DFT results

According to HISS, rhombohedral Sr3As2 (R-3c) has a computed band gap of 1.7 eV.
At the SOGGA11 level, orthorhombic YFeC2 (Amm2) shows a volume of 12 Å³/atom.
According to HISS, triclinic C10H10Br2N2 (P-1) (at 3 GPa) has a computed band gap of 2.2 eV.
According to r2SCAN+rVV10, tetragonal WAsBi (I4/mmm) has a density of 11.51 g/cm³, a mean distance to the nearest neighbour of 2.809 Å, a lattice constant a of 3.225 Å, a lattice constant c of 25.97 Å and a mean distance from the As site to its 9 nearest neighbours of 2.941 Å.
At the SCAN level, PbBi2HfO6 (R3) shows a formation energy of -2.0 eV/atom.
At the MACE-MPA-0 (machine-learned potential) level, Rb2FeSe2O6 (R-3m) shows a volume of 17 Å³/atom.
At the DFT-r2SCAN level, β-Mn-type Mo3Al2C (+3% biaxial strain in the (110) plane) shows a density of states within about 0.4 eV of the Fermi level of 0.608 states/eV per atom, an energy relative to the unstrained cell of 24.64 meV/atom and a mean in-plane stress, positive in tension of 9.989 GPa.
At the r2SCAN+SOC level, orthorhombic Au2Ag6As (Immm) shows a density of states within about 0.2 eV of the Fermi level of 0.284 states/eV per atom.
According to PET-OMat-S (machine-learned potential), Co3Ni4 (R3) (+1.5% shear strain between [1-100] and [0001]) has an energy relative to the unstrained cell of 0.659 meV/atom and a shear stress of 1.302 GPa.
According to DFT-PBEsol, K3TaSe4 (I-42m) (remark: without LO-TO splitting) has a highest zone-center phonon frequency of 275 cm-1.
According to DFT-HSE06, monoclinic Mg2Hg4Se4TeS (Cm) has a computed band gap of 0.9 eV.
At the DFT (LDA) level, trigonal PtBr3 (P321) shows a density of states within about 0.4 eV of the Fermi level of 0.594 states/eV per atom.
At the PET-OMat-S (machine-learned potential) level, tetragonal HgZnSeTe (P-4m2) shows an elastic constant C44 of 25.11 GPa, a Poisson's ratio (Hill average) of 0.316, a longitudinal speed of sound in a polycrystal of 3.173 km/s, a transverse speed of sound in a polycrystal of 1.646 km/s and an elastic Debye temperature of 176.6 K.
At the PBE0 level, Ti4Te3SeH4I4 (R3m) (on the lattice of Hf4Te3SeH4I4) shows a computed smallest direct gap of 2.451 eV.
According to PET-MAD-S 1.6 (machine-learned potential), orthorhombic AuSbTe2 (Cmmm) has a shear modulus (Hill average) of 25.73 GPa, a Young's modulus (Hill average) of 67.80 GPa, a Poisson's ratio (Hill average) of 0.317, a longitudinal speed of sound in a polycrystal of 3.308 km/s, a transverse speed of sound in a polycrystal of 1.711 km/s and an elastic Debye temperature of 189.9 K.
According to DFT-r2SCAN, orthorhombic Ag2TiS3 (Cmc21) (on the lattice of Ag2GeS3) has a mean distance to the nearest neighbour of 2.333 Å and a mean distance from the Ti site to its 4 nearest neighbours of 2.281 Å.
According to DFT-HSE06, trigonal SiC (P3m1) (+2.25% shear strain between [11-20] and [0001]) has a computed band gap of 2.5 eV. In the lab, unstrained SiC (4H, P63mc) shows a band gap of 3.26 eV (indirect).
According to PET-MAD-S 1.6 (machine-learned potential), Ba3Ag3Cd2InGe6 (F222) (+2.25% shear strain between [010] and [100]) has an energy relative to the unstrained cell of 1.656 meV/atom and a shear stress of 0.952 GPa.
According to GLLB-SC, HgTl2PbBr4 (C2/m) (-1.5% biaxial strain in the (100) plane) has a hole mass (harmonic mean over directions) of 0.556 m_e.
According to DFT-r2SCAN, monoclinic Ag2CdGeSe3Te (Cm) (-0.5% uniaxial strain along [100]) has an energy relative to the unstrained cell of 0.104 meV/atom and a uniaxial stress, positive in tension of -0.223 GPa.
At the optB88-vdW level, cubic CdS (F-43m) (+2% uniaxial strain along [110]) shows a volume of 27 Å³/atom. In experiments on unstrained CdS (F-43m), the volume is 24.81 Å³/atom (diffraction).
According to MACE-MPA-0 (machine-learned potential), tetragonal ScCd2TaO6 (P4/mmm) (remark: without LO-TO splitting) has a highest zone-center phonon frequency of 761 cm-1.
At the DFT-PBEsol level, orthorhombic Ru3PtAl4 (Pmmm) shows an elastic Debye temperature of 487.3 K.
According to DFT-PBEsol, CaB2Se4 (I4/m) has a lowest optical phonon at the zone centre (negative if imaginary) of -102.3 cm⁻¹, a mean electronic relative permittivity of 6.706, a long-wavelength refractive index (mean over directions) of 2.590 and a birefringence (extraordinary less ordinary index) of 0.315.